Simulation summary

formula & space group & case & functional & remark & maximum zone-center phonon frequency (no LO-TO splitting) [cm⁻¹] & experiment \\
\hline
BeCd$_{3}$TeS$_{3}$ & R3m, #160 & on the lattice of BeHg3TeS3 & DFT (PBEsol) & without LO-TO splitting & 453 & - \\
LaPdNiZn & R3m & - & HSE06 hybrid DFT & without LO-TO splitting & 210 & - \\
CsGaGeBrCl$_{5}$ & P1, #1 & on the lattice of RbGaGeBrCl5 & DFT (PBEsol) & without LO-TO splitting & 297 & - \\
Ag$_{2}$HgSiSe$_{4}$ & Pmn2$_{1}$, #31 & - & DFT (PBEsol) & without LO-TO splitting & 407 & - \\
ScZr$_{3}$N & Pm$\bar{3}$m, #221 & - & r2SCAN meta-GGA & without LO-TO splitting & 467 & - \\
TiMoRu$_{3}$Co$_{3}$ & P4mm, #99 & - & PET-OMat-S (machine-learned potential) & without LO-TO splitting & 236 & - \\
CrB-type zirconium monosilicide & - & +3% biaxial strain in the (010) plane, other dimensions held & r2SCAN meta-GGA & without LO-TO splitting & 344 & - \\
TiCuAl$_{2}$ & I$\bar{4}$m2, #119 & - & r2SCAN meta-GGA & without LO-TO splitting & 366 & - \\
MgZn2Ge3 & Cmmm & - & HSE06 hybrid DFT & without LO-TO splitting & 218 & - \\
Sr$_{3}$Bi$_{2}$O$_{8}$ & R$\bar{3}$m, #166 & on the lattice of Sr3V2O8 & DFT (PBEsol) & without LO-TO splitting & 824 & - \\
Ca$_{2}$HgNSb & P4/mmm, #123 & - & r2SCAN meta-GGA & without LO-TO splitting & 418 & - \\
Sc2AlN3 & Pmmn & - & r2SCAN meta-GGA & without LO-TO splitting & 735 & - \\
CaCdGe & P4/nmm, #129 & - & optPBE-vdW & without LO-TO splitting & 180 & - \\
Al$_{4}$Se$_{3}$S$_{3}$ & Cm, #8 & -0.5% uniaxial strain along [001] & HSE06+D3(BJ) & without LO-TO splitting & 526 & - \\
Au2In2BiSb & P-4m2 & - & HSE06 hybrid DFT & without LO-TO splitting & 132 & - \\
Pb$_{2}$CdSnTe$_{4}$ & R$\bar{3}$m, #166 & - & r2SCAN meta-GGA & without LO-TO splitting & 129 & - \\
CsAgSeF$_{6}$ & P312, #149 & - & DFT (PBEsol) & without LO-TO splitting & 507 & - \\
La$_{2}$InCu & Fm$\bar{3}$m, #225 & - & MACE-MPA-0 (machine-learned potential) & without LO-TO splitting & 113 & - \\
TaHfRu$_{6}$ & P4/mmm, #123 & - & DFT (PBEsol) & without LO-TO splitting & 209 & - \\
chalcopyrite copper gallium diselenide & - & +0.8% uniaxial strain along [100] & r2SCAN meta-GGA & without LO-TO splitting & 244 & unstrained CuGaSe2 (chalcopyrite, I-42d): highest zone-centre phonon 273 cm⁻¹ (single crystal, E mode, Raman) \\
Co$_{4}$AlIn$_{2}$Ge & Pmmm, #47 & +4.5% biaxial strain in the (001) plane & DFT (PBEsol) & without LO-TO splitting & 281 & - \\
PbSiO4 & C2221 & - & r2SCAN meta-GGA & without LO-TO splitting & 1003 & - \\
CsRbOsO$_{2}$F$_{4}$ & Cm, #8 & - & DFT (PBEsol) & without LO-TO splitting & 930 & - \\
wurtzite indium antimonide & - & - & DFT (PBEsol) & without LO-TO splitting & 175 & InSb (F-43m): highest zone-centre phonon 184.8 cm⁻¹ \\
AlSc$_{2}$In$_{3}$N$_{6}$ & P3m1, #156 & - & r2SCAN meta-GGA & without LO-TO splitting & 671 & - \\
PbGe2Br6 & C2/m & - & DFT-LDA & doubtful: it relaxed to a cell whose proportions differ from the given one's by over 8%; without LO-TO splitting & 212 & - \\
InPO4 & Cmmm & - & HSE06 hybrid DFT & without LO-TO splitting & 899 & - \\
zinc indium selenide & P$\bar{4}$2m, #111 & +2% biaxial strain in the (001) plane & PET-OMat-S (machine-learned potential) & without LO-TO splitting & 195 & - \\
γ-Ge3N4 & Fd-3m & -1% uniaxial strain along [001] & Hartree-Fock & without LO-TO splitting & 986 & unstrained Ge3N4 (Fd-3m): highest zone-centre phonon 854 cm⁻¹ (polycrystal, Raman) \\
Mg$_{4}$AlSn & P4/mmm, #123 & - & PET-MAD-S 1.6 (machine-learned potential) & without LO-TO splitting & 269 & - \\
Sr$_{2}$CoAuN & P4/mmm, #123 & - & DFT (PBEsol) & without LO-TO splitting & 811 & - \\
δ-Pd2Al3 & P-3m1 & at 4.5 GPa & optB88-vdW & without LO-TO splitting & 340 & - \\